Calculations on cubic Cu6SnO8 (space group Fm-3m) with MACE-MPA-0 (machine-learned potential) yield a lowest optical phonon at the zone centre (negative if imaginary) of 98.82 cm⁻¹.
Calculations on monoclinic ordered GaTeCl0.5Br0.5 (space group Cm) (fixed Al2Te2ClBr cell) with revM06 yield a theoretical smallest direct gap of 3.605 eV.
Calculations on GeSb4S7 (space group P-3m1) (+1.5% biaxial strain in the (0001) plane) with rev-vdW-DF2 yield an energy relative to the unstrained cell of 3.314 meV/atom and a mean in-plane stress, positive in tension of 1.540 GPa.
Calculations on monoclinic Ba2SrPbTe4 (space group P2/m) with N12 yield a lowest optical phonon at the zone centre (negative if imaginary) of 31.80 cm⁻¹.
With r²SCAN+rVV10, we obtain for orthorhombic C2N2Te3 (space group Pnma) a volume of 25 Å³/atom.
Calculations on Mg2Cu2Si3 (space group C2/m) with DFT-PBEsol yield a volume of 15 Å³/atom.
Calculations on γ-GaSe (space group R3m) with rev-vdW-DF2 yield a volume of 25 Å³/atom. Experimentally, GaSe (P63/mmc) has a volume of 24.24 Å³/atom (diffraction).
With DFT-HSE06, we obtain for tetragonal ordered PbHf0.5Zr0.5O3 (space group P4/mmm) (fixed Pb2HfTiO6 cell) a theoretical band gap of 3.4 eV.
Calculations on monoclinic AuAlSnSe4 (space group C2) (ordered variant in C2) with DFT-PBEsol yield a median energy of the optical transitions of 2.946 eV and an energy relative to the I-4 order of 25.12 meV/atom.
With PBEsol+D3(BJ), we obtain for CuInSbO4 (space group Imma) (remark: doubtful: it includes the strain energy of another functional's geometry) an energy of formation of -1.1 eV/atom.
With PBEsol+DMFT, we obtain for monoclinic FeCo3Au3 (space group Cm) a largest lasting moment of a d shell in the paramagnet of 2.487 μB and a largest instantaneous moment of a d shell of 2.732 μB.
Calculations on hexagonal CrMo3C2N2 (space group P-6m2) with DFT-PBEsol yield a reflectance at 589 nm of 56.92 %, a refractive index at 589 nm of 3.685 and a refractive index at 193 nm of 2.308.